Simulation summary

hybrid DFT (HSE06) run on RbSrI3 (space group R3c) finished: computed minimum vertical gap between the valence and conduction bands = 5.00 eV
r2SCAN+D4 run on cupric fluoride (CuF2) (space group Pna21) finished: computed minimum vertical gap between the valence and conduction bands = 1.15 eV
hybrid DFT (HSE06) run on mercury(II) bromide iodide (HgIBr) (space group P213) finished: computed minimum vertical gap between the valence and conduction bands = 3.05 eV [measured: HgIBr (alloy, Cmc21): band gap = 2.7 eV (approximate absorption edge from UV-vis diffuse reflectance)]
hybrid DFT (HSE06) run on Hg3(AsO4)Br (space group P213) finished: computed minimum vertical gap between the valence and conduction bands = 3.08 eV